DFT results

| formula | space group | system | method | result | lab value |
|---|---|---|---|---|---|
| monoclinic RhBC3N3 | C2/m, #12 | spin-unpolarized | r2SCAN | volume 12.0 A^3/atom | - |
| monoclinic strontium metaphosphate (SrP2O6) | Cc, #9 | - | DD-r2SCANH with spin-orbit coupling | calculated band-gap energy 9.76 eV | SrP2O6 (amorphous): optical gap 6.8 eV (VUV transmission edge) |
| tetragonal TaRb2NF4 | P4mm, #99 | - | r2SCAN+rVV10 | formation energy from the elements -2.79 eV/atom | - |
| triclinic TaO2Br2 | P-1, #2 | - | HSE06 | calculated smallest direct band-gap energy Eg,dir 1.77 eV | - |
| tetragonal Zr2Sb | I4/mmm, #139 | - | PBE | formation energy from the elements -0.65 eV/atom | - |
| orthorhombic V2NaO5 | Pmmn, #59 | - | r2SCAN | crystal density 3.51 g cm⁻³; energy above the lowest-energy combination of other phases -19 meV atom⁻¹; cohesive energy (E_coh) 5.65 eV/atom | V2NaO5 (α', Pmn21): density 3.42 g/cm³ (directly measured density) |
| rhombohedral Be4OF6 | R3, #146 | - | PBE | volume 9.7 A^3/atom | - |
| CaFe3O6 | R3 | - | r2SCAN+U | crystal density 4.75 g cm⁻³; energy above the lowest-energy combination of other phases 65 meV atom⁻¹ | - |
| monoclinic Pb7In2Li2Cs4 | C2, #5 | - | HSE06 | calculated band-gap energy 0.96 eV | - |
| triclinic SnPbTl2F6 | P1, #1 | - | r2SCAN+rVV10 | volume 18.6 A^3/atom | - |
| BiCrO3 | R3c | - | r2SCAN with spin-orbit coupling in second variation | orbital contribution μL to the moment of the most magnetic atom in r²SCAN -0.028 μB | - |
| tetragonal HoSeF | P4/nmm, #129 | compare: structure | PBEsol against the same structure | PBEsol total energy minus that of the lower structure in the attempt's report -14 meV atom⁻¹ | - |
| UIrCP | P4/nmm | - | r2SCAN | crystal density 12.79 g cm⁻³; energy above the lowest-energy combination of other phases 294 meV atom⁻¹; cohesive energy (E_coh) 6.44 eV/atom; total DOS at the Fermi energy 0.89 per eV per atom | - |
| tetragonal Ti3Mg2N5 | I41/a, #88 | - | r2SCAN | shear modulus 184 GPa; Young's modulus E 438 GPa | - |
| rhombohedral GaScBi2O6 | R3, #146 | - | HSE06 | calculated band-gap energy 4.12 eV | - |
| tetragonal Rb2SeCl2F4 | I4/mmm, #139 | - | HSE06 | calculated smallest direct band-gap energy Eg,dir 3.80 eV | - |
| rhombohedral HgNa4P2 | R-3m, #166 | - | r2SCAN+rVV10 | volume 25.7 A^3/atom | volume 26.32 Å³/atom (diffraction) |
| K4AuTlSn3 | P1 | - | r2SCAN | volume 43.8 A^3/atom | - |
| BaSbS | P4/nmm | - | r2SCAN | volume 33.2 A^3/atom | - |
| SeO2 | Cccm | - | r2SCAN+rVV10 | bulk modulus B 20 GPa | - |
| Ru2B | P63/mmc | - | r2SCAN | crystal density 10.45 g cm⁻³; energy above the lowest-energy combination of other phases 60 meV atom⁻¹; cohesive energy (E_coh) 6.44 eV/atom; total DOS at the Fermi energy 0.46 per eV per atom | - |
| Rb2MgHgBr6 | C2/m | - | HSE06 | calculated band-gap energy 2.96 eV | - |
| B20 ruthenium monosilicide | - | - | r2SCAN+rVV10 | volume 12.9 A^3/atom | - |
| L12-ordered IrMn3 | - | - | PBE | crystal density 11.84 g cm⁻³; energy above the lowest-energy combination of other phases -8 meV atom⁻¹; cohesive energy (E_coh) 4.94 eV/atom; total DOS at the Fermi energy 0.81 per eV per atom | density 11070 kg/m³ (L12 (AuCu3 type)) |